pyrite-type platinum diantimonide (Pa-3, cubic)
functional: LAK
cell volume per atom: 24.3 Å³ per atom
experimental value: volume 22.28 Å³/atom (diffraction)

rock-salt lithium fluoride
functional: r2SCAN+D3
calculated band gap: 10.55 eV
experimental value: band gap 13.7 eV (single crystal, optical absorption)

cubic Cu3Ba4Ge20 (Pm-3n, cubic)
functional: PBE0
remark: perhaps far from converged in the k-mesh
ΘD: 238 K
experimental value: Debye temperature 283 K (clathrate, X-ray powder diffraction)

monoclinic Mo4Y2O15 (P2_1/c, monoclinic)
functional: BLYP
cell volume per atom: 17.6 Å³ per atom
experimental value: volume 15.79 Å³/atom (293 K, diffraction)

rock-salt zirconium carbide (Fm-3m, cubic)
functional: HSE06+D3
ΘD: 754 K
experimental value: Debye temperature 587 K (diffraction)

cubic Laves phase Al2Gd
functional: rVV10
bulk modulus: 78 GPa
experimental value: bulk modulus 80 GPa

tetragonal thorium oxyselenide (ThOSe) (P4/nmm, tetragonal)
functional: r2SCAN0
cell volume per atom: 19.0 Å³ per atom
experimental value: volume 19.10 Å³/atom (diffraction)

CaZnOS (P63mc)
functional: PBE0
calculated band gap: 4.66 eV
experimental value: optical gap 4.5 eV (the peak of the host exciton's band, not its onset, at 10 K, by luminescence excitation spectroscopy, on a powder)

Heusler MnRu2Ge
functional: rev-vdW-DF2
lattice parameter a: 5.969 Å
experimental value: a = 5.985 Å (powder)

rock-salt ytterbium arsenide
functional: optB88-vdW
C33: 152 GPa
C44: 17.7 GPa
C66: 17.7 GPa
experimental value: C44 47 GPa (NaCl structure, single crystal, Brillouin scattering)

cubic europium(II,III) sulfide (Eu3S4) (I-43d, cubic)
functional: GGA-PBE
spin magnetic moment of Eu: 6.44 Bohr magnetons

trigonal Cu2BaGeS4 (P3_121, trigonal)
functional: HSE06+D3
formation enthalpy: -1.00 eV per atom